Computed values

Na4BaTi2Si10B2O30 (P-1), (001) surface / r²SCAN / surface energy: 1.29 J/m^2
rocksalt ThAs(100) surface / r²SCAN / surface energy: 0.86 J/m^2
AlAg2BS4 (I-4) / r²SCAN / cell volume per atom: 18.6 Å³/atom
Y4GeS3(01-15) surface (R-3m) / r²SCAN / E_vac − E_F: 3.22 eV
SrLiSb(013) surface (Pnma) / r²SCAN / surface energy: 0.68 J/m^2
Ta2Ni3Ge (P63/mmc), (11-20) surface / r²SCAN / surface energy: 2.37 J/m^2
TaNi9Sb2 (Pmmn) / r²SCAN / calculated electronic band gap: 0.00 eV
Ag2In2SeS3 (C2) / r2SCAN+rVV10 / cell volume per atom: 25.0 Å³/atom
GaZnGeAs3(201) surface (P2221) / r²SCAN / surface energy: 0.84 J/m^2
Au2Ag2Pd (C2/m) / r²SCAN / cell volume per atom: 16.8 Å³/atom
MnTi4Sb2(110) surface (I4/mcm) / r²SCAN / surface energy: 0.98 J/m^2
SnRh15Y16(111) surface (Fm-3m) / r²SCAN / surface energy: 1.37 J/m^2
Cr4Re (I4/m), (120) surface / r²SCAN / E_vac − E_F: 4.12 eV
chalcopyrite CuAlSe2 (I-42d), (101) surface / r2SCAN+rVV10 / surface energy: 0.63 J/m^2
Y16Co4Al48C (Imm2), no spin / r²SCAN / cell volume per atom: 18.3 Å³/atom
MoTiB2 (Amm2) / r²SCAN / cell volume per atom: 10.3 Å³/atom
Mn3P2O8(10-1) surface (P21/c) / r2SCAN+rVV10 / surface energy: 0.79 J/m^2
KInTe2 (I4/mcm) / r²SCAN / G: 12 GPa / E: 29 GPa
AlCdSbTe(11-20) surface (R3m) / the study of adsorption in HSE06+D4 (starting from r2SCAN+rVV10's structures) / adsorption energy ΔE_H calculated with HSE06+D4: 0.36 eV
Bi2Ba3O8 (R-3m) / HSE06 with spin-orbit coupling where it matters, over all directions / average electron effective mass: 0.41 m0
Hf5CN4 (R-3m), dilute Zr dopant / r²SCAN / solution energy of Zr relative to its pure element: -2.29 eV / enthalpy of dissolution per Zr atom at saturation: 0.00 eV / ΔV per Zr atom: 0.9 Å3
SrPbO3 (P-1) / HSE / calculated E_g (direct): 2.04 eV / calculated SOC-corrected band gap: 2.04 eV; vs experimental value: SrPbO3 (Pnma): band gap = 1.76 eV (optical)
Ti6CN (P-31c) / a calculation of the electrons' pair interaction (RPA screening on LDA's bands) / Fermi-surface-averaged screened Coulomb interaction μ: 0.39
BiLa3O6 (P21/m) / r²SCAN / bulk elastic modulus: 113 GPa
KPrSe2 (R-3m), (10-17) surface / r2SCAN+rVV10 / surface energy: 0.53 J/m^2
Pu2Al3Si4 (Cmce), (110) surface / r²SCAN / surface energy: 1.08 J/m^2
NiZn2TeO6 (C2/c) / r2SCAN+U (remark: the magnetic order is undecided) / highest magnetic moment on any atom: 1.67 μB / magnetisation μ_0M: 0.21 T / energy advantage of parallel spin alignment over the best alternative arrangement: 0.0 meV per magnetic atom
Pr7P5Te (Cmcm) / r²SCAN (remark: 4f moments left out; the magnetic order is undecided) / highest magnetic moment on any atom: 0.07 μB / magnetisation μ_0M: 0.02 T / absolute DOS spin polarization at E_F: 7 %
Cu2TlTe3(001) surface (Cc) / r2SCAN+rVV10 / surface energy: 0.50 J/m^2
WSn3O6 (C2/c) / HSEsol / cell volume per atom: 16.3 Å³/atom
Hg2MgTe3 (Cc), temperature: 300, doping: 20 / scattering in proportion to the density of states in r2SCAN with spin-orbit coupling / thermopower at p = 10²⁰ cm⁻³ and T = 300 K with a scattering rate proportional to the density of states: 71 uV/K
Sr3BiN (P63/mmc), (10-10) surface / r²SCAN / valence band maximum below the vacuum level: 3.40 eV